Simulation summary

We ran DFT (LDA) on YInN2 in R-3m and found that its formation enthalpy is -1.11 eV per atom. When GaNbCGe in P3m1 is calculated with MACE-MPA-0 (machine-learned potential), the formation enthalpy is 0.22 eV per atom. When rhombohedral Co7NiSi8 in R3, No. 146 is calculated with DFT-PBEsol, the formation enthalpy is -0.72 eV per atom. When tetragonal NaCuB2Te4 in I422, No. 97 is calculated with DFT-PBE, the formation enthalpy is 0.17 eV per atom. We ran DFT-PBE on orthorhombic Rb2VPAs in Immm, No. 71 (remark: doubtful: it includes the strain energy of another functional's geometry) and found that its formation enthalpy is -0.11 eV per atom. When hexagonal CsHgSb in P63/mmc, No. 194 is calculated with PET-MAD-S 1.6+D3(BJ) (machine-learned potential), the formation enthalpy is -0.47 eV per atom. When AgAu2Sn in Pmm2 is calculated with DFT-PBEsol, the formation enthalpy is -0.10 eV per atom. We ran optB88-vdW on rhombohedral InSc3O6 in R3, No. 146 (remark: doubtful: it includes the strain energy of another functional's geometry) and found that its formation enthalpy is -3.36 eV per atom. We ran PET-OMat-S (machine-learned potential) on hexagonal K3ClBr2 in P-6m2, No. 187 and found that its formation enthalpy is -1.91 eV per atom. When tetragonal CsGeBrCl2 in P4/mmm, No. 123 is calculated with PET-OMat-S (machine-learned potential), the formation enthalpy is -1.41 eV per atom. When cubic CaTi2S4 in Fd-3m, No. 227 is calculated with DFT (LDA) (remark: doubtful: it includes the strain energy of another functional's geometry), the formation enthalpy is -1.54 eV per atom. We ran MACE-MPA-0 (machine-learned potential) on cubic AuInGa4Se8 in F-43m, No. 216 and found that its formation enthalpy is -0.41 eV per atom. When WMoO6 in P6/mmm is calculated with DFT (LDA), the formation enthalpy is -2.35 eV per atom. When rock-salt SiC in Fm-3m is calculated with DFT-PBE (remark: doubtful: it includes the strain energy of another functional's geometry), the formation enthalpy is 0.50 eV per atom. In the lab, SiC (cubic, beta, F-43m) shows a formation enthalpy of -65.3 kJ/mol (298.15 K). We ran PBE+U on cubic Gd4CoGa12 in Im-3m, No. 229 and found that its formation enthalpy is -0.53 eV per atom. When orthorhombic Al2NP in Pmn21, No. 31 is calculated with DFT-PBEsol, the formation enthalpy is -0.79 eV per atom. When anti-rutile Ti2N is calculated with MACE-MPA-0 (machine-learned potential), the formation enthalpy is -1.35 eV per atom. Measurements on Ti2N (P42/mnm) find a formation enthalpy of -397.4 kJ/mol (handbook value quoted as experimental). We ran DFT-PBE on V5Ge3 in I4/mcm (remark: doubtful: it includes the strain energy of another functional's geometry) and found that its formation enthalpy is -0.34 eV per atom. As measured, it has a formation enthalpy of -331.8 kJ/mol (tetragonal, 298 K). We ran SevenNet-0 (machine-learned potential) on orthorhombic YCuOTe in Pmm2, No. 25 and found that its formation enthalpy is -1.45 eV per atom. When hexagonal TaSTe in P-6m2, No. 187 is calculated with DFT (LDA) (remark: doubtful: it includes the strain energy of another functional's geometry), the formation enthalpy is -0.73 eV per atom. When trigonal Ga2AlP2Sb in P3m1, No. 156 is calculated with SevenNet-0 (machine-learned potential), the formation enthalpy is -0.34 eV per atom. We ran DFT-PBEsol on tetragonal Li2AlInTe4 in I-4, No. 82 and found that its formation enthalpy is -0.62 eV per atom. When tetragonal RuNi6Al in P4/mmm, No. 123 is calculated with DFT-PBE, the formation enthalpy is -0.16 eV per atom. We ran WC on orthorhombic Sr2HfZrO6 in Amm2, No. 38 and found that its formation enthalpy is -3.53 eV per atom.